In experiments on MgFe2O4 (alloy, Fd-3m), the shear modulus is 80.1 GPa (ultrasonics at 300 MPa). According to revTPSS, orthorhombic magnesium ferrite (MgFe2O4) (space group #74) has an orientation-averaged shear modulus G of 70.1 GPa, a polycrystalline elastic modulus E of 185 GPa and a Poisson coefficient ν in the isotropic approximation of 0.318. In experiments on Y3Al5O12 (Ia-3d), the refractive index is 1.83 (garnet, at 1060 nm). According to DFT-HSE06, yttrium aluminum garnet (YAG) (geometry optimized with r2SCAN) (remark: on the structure from r²SCAN, of the electrons alone, at long wavelengths) has a refractive index (RI) of 1.82 and a linear birefringence of 0.000.